DFT results

Task: estimate the HSE06 hybrid DFT result for Al2CS (space group I-42d).
Answer: computed smallest direct gap 2.52 eV

Q: What does HSE06 hybrid DFT give for Cu2BeGeTe4 (space group I-42m, tetragonal)?
A: The computed smallest direct gap is 0.35 eV.

Q: What does HSE06 hybrid DFT give for ZnSiN2 (zinc silicon nitride) (space group Pmc2_1, orthorhombic)?
A: The computed smallest direct gap is 4.23 eV, the density ρ is 4.91 g/cm3 and the formation energy ΔE_cp relative to the most competing phases is 55 meV/atom.

Q: What does HSE06 hybrid DFT give for Li2MgSiSe4 (space group Pmn21)?
A: The computed smallest direct gap is 3.49 eV and the computed band gap with SOC is 3.44 eV.

Task: estimate the HSE06 hybrid DFT result for grumiplucite (Bi2HgS4).
Answer: computed smallest direct gap 1.70 eV
In experiments on Bi2HgS4 (C2/m), the band gap is 1.41 eV (powder, diffuse reflectance).

Task: estimate the HSE06+D3 result for defect chalcopyrite zinc gallium sulfide.
Answer: computed smallest direct gap 3.69 eV, computed band gap with SOC 3.65 eV, density ρ 3.92 g/cm3 and formation energy ΔE_cp relative to the most competing phases -33 meV/atom
As measured, it has a density of 3.8 g/cm³ (defect chalcopyrite, structure assignment uncertain).

Task: estimate the r2SCAN+rVV10 result for Mg3Sb2 (space group Ia-3).
Answer: computed smallest direct gap 1.56 eV

Q: What does HSE06 hybrid DFT give for Ba2CuScO4 (space group P4/mmm, tetragonal)?
A: The computed smallest direct gap is 3.54 eV, the computed band gap with SOC is 3.41 eV, the density ρ is 5.46 g/cm3 and the formation energy ΔE_cp relative to the most competing phases is -41 meV/atom.

Q: What does HSE06 hybrid DFT give for Li2ZnGeO4 (lithium zinc orthogermanate) (space group Pc, monoclinic)?
A: The computed smallest direct gap is 5.09 eV.

Q: What does HSE06 hybrid DFT give for La2O2Se (lanthanum oxyselenide) (space group P-3m1, trigonal)?
A: The computed smallest direct gap is 3.60 eV, the computed band gap with SOC is 3.20 eV, the density ρ is 6.26 g/cm3 and the formation energy ΔE_cp relative to the most competing phases is -111 meV/atom.

Task: estimate the HSE06 hybrid DFT result for SbAsS3 (space group Pnma).
Answer: computed smallest direct gap 1.39 eV

Task: estimate the HSE06 hybrid DFT result for Bi3HfGe6O18 (space group P1, triclinic).
Answer: computed smallest direct gap 2.38 eV

Task: estimate the HSE06 hybrid DFT result for beta-HfB2O5.
Answer: computed smallest direct gap 6.42 eV

Task: estimate the HSE06+D3 result for K2P3 (space group Fmmm, orthorhombic).
Answer: computed smallest direct gap 1.27 eV, density ρ 2.14 g/cm3 and formation energy ΔE_cp relative to the most competing phases 0 meV/atom

Q: What does HSE06 hybrid DFT give for Ag2HgSiTeSe3 (space group Cm, monoclinic)?
A: The computed smallest direct gap is 0.86 eV.

Task: estimate the HSE06 hybrid DFT result for SrPd3O6 (space group Cmmm, orthorhombic).
Answer: computed smallest direct gap 1.08 eV

Task: estimate the r2SCANh result for Ca12Bi7GaGe12O48 (space group R-3, rhombohedral).
Answer: computed smallest direct gap 4.03 eV, computed band gap with SOC 3.47 eV, density ρ 5.70 g/cm3 and formation energy ΔE_cp relative to the most competing phases 42 meV/atom

Task: estimate the r2SCAN0 result for ZrSnO4 (space group P2/c, monoclinic).
Answer: computed smallest direct gap 6.78 eV, density ρ 6.34 g/cm3 and formation energy ΔE_cp relative to the most competing phases 41 meV/atom

Task: estimate the HSE06 hybrid DFT result for InSiTe3 (space group P-31m).
Answer: computed smallest direct gap 1.26 eV

Task: estimate the r2SCAN+U result for Na2CoGeO4 (space group Pmn2_1, orthorhombic).
Answer: computed smallest direct gap 2.27 eV and computed band gap with SOC 2.27 eV

Task: estimate the HSE06 hybrid DFT result for Ga4Al2O9 (space group P-3c1, trigonal).
Answer: computed smallest direct gap 5.77 eV

Task: estimate the HSE06 hybrid DFT result for Zn2Sn2AsP3 (space group C2).
Answer: computed smallest direct gap 1.40 eV and computed band gap with SOC 1.36 eV

Task: estimate the HSE06 hybrid DFT result for LuSnF7 (space group P2_1/c, monoclinic).
Answer: computed smallest direct gap 7.46 eV and computed band gap with SOC 7.44 eV

Task: estimate the HSE06 hybrid DFT result for Ca5Cu2N4 (space group P4/ncc, tetragonal).
Answer: computed smallest direct gap 1.21 eV